## Pt4Co [No. 87]
HSEsol results
total magnetic moment per atom: 0.80 μB per atom

## NiCo4 [No. 71]
DFT-r2SCAN results
total magnetic moment per atom: 1.62 μB per atom

## M'-type gadolinium orthotantalate, (001) biaxial strain, ε = +2%
PBEsol+SOC results
total magnetic moment per atom: 1.16 μB per atom
lab value: unstrained GdTaO4 (C2/c): saturation moment per atom 1.147 μB (powder, saturating magnetisation at 2 K and 9 T)

## NdCsS2 [No. 194]
DFT-r2SCAN results
total magnetic moment per atom: 0.75 μB per atom

## GaFe5 [No. 12], uniaxial strain ∥ [010]: +0.8%
DFT-PBEsol results
total magnetic moment per atom: 1.83 μB per atom

## VLaNaO4 [No. 129], uniaxial strain ∥ [001]: -2.25%
PBEsol+SOC results
remark: not the ground state
total magnetic moment per atom: 0.11 μB per atom

## FeLaGe [No. 109]
r2SCAN+SOC results
remark: not the ground state
total magnetic moment per atom: 0.91 μB per atom

## VHfS3Se [P3m1]
LDA (VWN) results
total magnetic moment per atom: 0.17 μB per atom

## AlFeLa2O6 [No. 87], under biaxial strain of +3% in the (001) plane, other dimensions fixed
HISS results
remark: not the ground state
total magnetic moment per atom: 0.50 μB per atom

## MoIr2CuAl4 [P4mm]
HISS results
total magnetic moment per atom: 0.21 μB per atom

## Ni3Fe2 [No. 139]
BLYP results
total magnetic moment per atom: 1.43 μB per atom
lab value: Fe0.4Ni0.6 (alloy, Fm-3m): saturation moment per atom 1.45 μB

## Ni7Fe [No. 225], constrained to the FePd7 lattice
r2SCAN+rVV10 results
total magnetic moment per atom: 1.13 μB per atom

## NiPt2Co [No. 10], under biaxial strain of +2.4% in the (001) plane, other dimensions fixed
DFT-r2SCAN results
total magnetic moment per atom: 0.85 μB per atom

## Bi2EuNa3S6 [No. 12]
DFT-HSE06 results
total magnetic moment per atom: 0.50 μB per atom

## wolframite-type nickel(II) molybdate [No. 13], (001) biaxial strain, ε = -3%
DFT-PBEsol results
remark: not the ground state
total magnetic moment per atom: 0.33 μB per atom

## MgCdVO4 [Cm]
optB86b-vdW+U results
total magnetic moment per atom: 0.14 μB per atom